First-principles data

When Co5Ag2Cu [P3m1] (-0.75% biaxial strain in the (0001) plane) is calculated with MACE-MPA-0 (machine-learned potential), the atomic volume is 12.9 Å3/atom.
When LaInO3 [R-3c] (-1% uniaxial strain along [0001]) is calculated with DFT-PBEsol, the atomic volume is 13.8 Å3/atom. Measurements on unstrained LaInO3 (Pnma) find a volume of 13.97 Å³/atom (295 K, diffraction).